## hexagonal close-packed Ru(101̄0) slab
PBE results
surface energy: 2.96 J/m²

## GaAlO₃ in R3c
r2SCAN results
change of the gap with temperature near 300 K at a fixed lattice, with r2SCAN's phonons: -0.531 meV/K

## Cd2Br3 in P-3m1, (0001) surface
r2SCAN+rVV10 results
remark: perhaps lowered by a distortion
surface energy: 0.10 J/m²

## Laves phase Mg₂Cu₃Si(101̄0) slab
r2SCAN results
work function: 4.01 eV

## Ca in 700 nm of Ga17In19N36, doped to 1e18 cm⁻³
drift-diffusion with HSE06 capture coefficients and PBE+U band edges corrected to HSE06 results
open-circuit voltage: 1.13 V

## BaEuF₄ in R3̄m
the Hubbard-I limit (on PBEsol, with multiplets scaled to measurement) results
f ion's valence in the Hubbard-I limit: 2

## KNaSiO₃ in P2₁, site: K
r2SCAN+U ΔSCF estimate, scaled to measurement results
estimated energy of Eu²⁺'s lowest 4f-5d absorption: 3.07 eV

## InPO₄ in I4₁/amd
r2SCAN results
formation energy: -2.21 eV per atom

## BaYS2 in R-3m
r2SCAN results
volume: 25.9 Å³ per atom

## SrGdPt₂ in Pmmn
r2SCAN results
remark: the magnetic order is undecided
largest atomic moment: 7.03 μB
magnetisation: 0.00 T
size of the spin polarisation at Fermi level: 0.0 %
lead of parallel spins over the best other order: -2 meV per magnetic atom

## DyNi₄P₂ in P4₂/mnm
r2SCAN results
remark: 4f moments left out
net magnetic moment: 0.00 μB per atom

## H₃C–Si–S–Si–OCH₃ surface dimer
PBE results
strain and crowding energy: 0.98 eV per dimer

## AgAlS₂(011̄1) slab in P3m1
r2SCAN+rVV10 results
remark: perhaps lowered by a distortion
surface energy: 0.59 J/m²

## Ba3O(CO4) in Pnma
DD-r2SCANH with spin-orbit coupling results
excess of the least direct gap over the band gap by DD-r2SCANH: 0.00 eV

## CuAlO₂ containing 10^17.5 Mg atoms/cm³, grown at 1100 °C, anion richness 0.8 (0 = anion-poor, 1 = anion-rich) and copper share 1
r2SCAN results
log10 of the holes per cm³: 19.28
log10 of the compensating charge per cm³: 14.17
supersaturation: -1.46 eV

## CrMoO₆ in Imm2
a learned potential, on a structure that the potential relaxed and DFT didn't results
volume by a learned potential, on a structure that it relaxed and DFT didn't: 15.31 Å³ per atom
formation energy by a learned potential, on a structure that it relaxed and DFT didn't: -1.657 eV per atom
energy above rivals by a learned potential, on a structure that it relaxed and DFT didn't: 77 meV per atom

## CaTm₂HfS₆ in R3
a learned potential, on slabs that it relaxed and DFT didn't results
mean surface energy of the equilibrium shape, from slabs that a learned potential relaxed and DFT didn't: 0.80 J/m²
share of the equilibrium shape on its main form of face, from slabs that a learned potential relaxed and DFT didn't: 50 %
flatness of the equilibrium shape, from slabs that a learned potential relaxed and DFT didn't: 1.22
elongation of the equilibrium shape, from slabs that a learned potential relaxed and DFT didn't: 1
sphericity of the equilibrium shape, from slabs that a learned potential relaxed and DFT didn't: 0.91

## CuI(001) slab in P4/nmm
r2SCAN+D4 results
surface energy: 0.12 J/m²

## ScAl₃C₃ in P6₃/mmc
r2SCAN, with faces that a learned potential relaxed and DFT didn't results
formation energy of a 5 nm particle, from slabs that a learned potential relaxed and DFT didn't: -0.260 eV per atom

## La₃Sn in Pm3̄m
PBE results
density: 6.92 g/cm³
energy above competing phases: -16 meV/atom
cohesive energy: 4.45 eV/atom
states at Fermi level: 1.46 per eV per atom

## Cu₂ZnGeO₄ in P2/c
HSE06+D3 results
calculated least direct gap: 2.40 eV
density: 6.31 g/cm³
energy above competing phases: 32 meV/atom

## RaCeN₂ in P4/nmm
r2SCAN results
density: 7.56 g/cm³
cohesive energy: 4.93 eV/atom

## LaIrInSnGe in P4/nmm
r2SCAN results
formation energy: -0.67 eV per atom

## EuIrP in P2₁3
r2SCAN results
remark: the magnetic order is undecided
largest atomic moment: 6.72 μB
magnetisation: 1.31 T
size of the spin polarisation at Fermi level: 79 %
lead of parallel spins over the best other order: 3 meV per magnetic atom

## fluorite-type SrCl2 in Fm-3m
r2SCAN results
volume: 28.5 Å³ per atom
expt.: volume 28.30 Å³/atom (diffraction)

## Heusler LaAu₂In(100) slab in Fm3̄m
PBE results
work function: 4.14 eV

## W₂NiB₂(010) slab in Immm, no spin
r2SCAN results
work function: 5.13 eV

## LiAsSe2 in Cc
r2SCAN+rVV10 results
net magnetic moment: 0.00 μB per atom

## BaPt in P6₃/mmc
PBEsol, harmonic results
lowest optical phonon at Γ (negative if imaginary) by PBEsol: 54 cm⁻¹
highest phonon at Γ without the LO shift by PBEsol: 151 cm⁻¹
lowest phonon among the waves that double the cell (negative if imaginary) by PBEsol: 32 cm⁻¹
most imaginary phonon (negative, or 0 if there is none) by PBEsol: 0 cm⁻¹
top of the phonon spectrum by PBEsol: 154 cm⁻¹
mean phonon frequency by PBEsol: 80 cm⁻¹

## Sc₆WO₁₂ in R3̄
r2SCAN results
net magnetic moment: 0.00 μB per atom

## Heusler YCu2In in Fm-3m, (110) surface
PBE results
work function: 3.63 eV

## RbInCl₂F₂ in P4/mmm
r2SCAN+rVV10 results
volume: 23.9 Å³ per atom